DFT results

compound; symmetry; system; observed; method; remark; result
Mn2CoNi; Pmmm; +2.25% biaxial strain in the (100) plane, other dimensions held; -; MEAM (force field); -; "energy relative to the unstrained cell 13.36 meV/atom; mean in-plane stress, positive in tension 7.780 GPa"
Cd2HgCl6 (cadmium mercury chloride); Immm, no. 71; -; -; LDA; -; energy of formation -1.0 eV/atom
ordered AlAs0.25Sb0.75; R3m, no. 160; -; -; PBE; -; "elastic constant C13 26.23 GPa; elastic constant C33 106.8 GPa; elastic constant C44 28.10 GPa"
Ag5PS4Cl2; Amm2, no. 38; +0.8% biaxial strain in the (010) plane; -; GLLB-SC; -; calculated smallest direct gap 2.868 eV
Zr3Ta5C8 (zirconium tantalum carbide); R-3m, no. 166; -; -; MACE-MPA-0 (machine-learned potential); -; elastic constant C44 236.2 GPa
YAl3O6 (yttrium aluminum oxide); R3, no. 146; +1.6% uniaxial strain along [0001]; -; PET-OMAD-S (machine-learned potential); -; volume 10 Å³/atom
HfNb2MoN4 (hafnium niobium molybdenum nitride); P2/m, no. 10; -; -; PET-OMat-S (machine-learned potential); -; volume 11 Å³/atom
zinc-blende SiGe; F-43m; -; Si0.5Ge0.5 (diamond-type random alloy, Fd-3m): highest zone-centre phonon = 490 cm⁻¹ (film, 300 K, Raman scattering); CHGNet 0.3.0+D3(BJ) (machine-learned potential); without LO-TO splitting; top optical phonon 278 cm-1
ZrGeSi2O8; C2, no. 5; -; -; HSE06@PBE; -; calculated band gap 6.3 eV
SnGeSi2O8; Cmm2; +0.8% biaxial strain in the (100) plane; -; PBEsol; -; volume 9 Å³/atom
hcp Ni; P63/mmc, no. 194; -; Ni (Fm-3m): saturation moment per atom = 0.6 μB (bulk); LDA; -; net moment 0.6 μB/atom
Hf; Im-3m; -; -; PBE+SOC; -; density of states within about 0.2 eV of the Fermi level 1.959 states/eV per atom
SnSi3O8; C2/m; -1% biaxial strain in the (010) plane; -; PBEsol; -; calculated band gap 3.4 eV
MoAg; Pm-3m; -; -; r2SCAN; doubtful: it includes the strain energy of another functional's geometry; energy of formation 1.0 eV/atom
Sn4SSeTe2; Pm; -; -; LDA; -; volume 27 Å³/atom
Au-Ag compound Au7Ag; Pmmm, no. 47; -; -; r2SCAN; -; volume 17 Å³/atom